First-principles data

DFT-LDA gives a (110) surface slab of PtAu3 (about 8 Å thick ({100} on the underlying cubic axes), with Fe for the outermost Au) a density of states within about 0.2 eV of the Fermi level of 1.195 states/eV per atom, a spin polarisation near the Fermi level of -74.58 % and a largest spin moment on one atom of 3.246 μB. HSE06 hybrid DFT predicts that a neutral missing Sn atom in trigonal LuPdSn [P31m, No. 157] (27-atom cell) has a density of states within about 0.4 eV of the Fermi level of 0.336 states/eV per atom. MACE-MPA-0 (machine-learned potential) gives NiPd7Cu2 [Amm2] an energy of formation of -0.04 eV/atom. vdW-DF2 predicts that P-site Se (site 5 of 5) in monoclinic Ga5Al3P5As3 [Pm, No. 6] (1 in 10) has a substitution energy of 0.39 eV. PET-MAD-S 1.6 (machine-learned potential) predicts that S-site F (site 1 of 3) in monoclinic Sr2Hf3S8 [C2/m, No. 12] (1 in 16) has a substitution energy of -1.81 eV. HISS gives a (110) surface slab of HfTiMoNi (about 9 Å thick) a density of states within about 0.2 eV of the Fermi level of 0.490 states/eV per atom. r2SCAN meta-GGA predicts that the 1T-palladium diselenide(11-20) surface [P-3m1, No. 164] (9.4 Å film) has a surface energy of 0.68 J/m2. DFT-LDA gives ZnIn2S4 [P63mc] a calculated smallest direct gap of 0.283 eV. In experiments on ZnIn2S4 (P63mc), the band gap is 2.4 eV (hexagonal, powder, UV-vis diffuse reflectance). r2SCAN meta-GGA predicts that the (101) surface of NbAu4 [I4/mmm] (8.6 Å film) has a density of states within about 0.2 eV of the Fermi level of 0.487 states/eV per atom. HSE06 hybrid DFT gives orthorhombic Cu2SiSe2S [Cmc2_1, No. 36] a density of 4.821 g/cm³, a mean distance to the nearest neighbour of 2.249 Å, a lattice constant a of 11.52 Å, a lattice constant b of 6.636 Å, a lattice constant c of 6.222 Å and a mean distance from S to its 4 nearest neighbours of 2.275 Å. r2SCAN meta-GGA gives the trigonal AuSnAs(11-20) surface [P3m1, No. 156] (3.9 Å film) a surface energy of 0.55 J/m2. DFT (PBEsol) predicts that tetragonal HfMn2Pt9 [P4/mmm, No. 123] has a density of states within about 0.4 eV of the Fermi level of 0.675 states/eV per atom, a spin polarisation near the Fermi level of 31.72 %, a shear modulus (Hill average) of 100.5 GPa, a Young's modulus (Hill average) of 265.9 GPa, an elastic constant C11 of 349.0 GPa and an elastic constant C12 of 203.2 GPa. PBEsol+D3 gives Mg2Ge2PAs3 [C2] an energy of formation of -0.26 eV/atom. mBEEF predicts that the monoclinic PtPd8Zn2(1 0 0) surface [C2/m, No. 12] (20.1 Å film) (remark: doubtful: it includes the strain energy of another functional's geometry) has a surface energy of 1.62 J/m2. DFT (PBEsol) predicts that a neutral missing Au atom in hexagonal Pd5AuIn3 [P6_3/mcm, No. 193] (36-atom cell, from the pure elements) has a defect formation energy of 0.97 eV. PET-MAD-S 1.6 (machine-learned potential) gives orthorhombic Pd4AuSnAs2 [Immm, No. 71] (remark: doubtful: the cell and its end members may not have kept one structure) an energy of mixing from Au5SnAs2 and Pd5SnAs2 in the Immm structure of -0.958 meV/atom.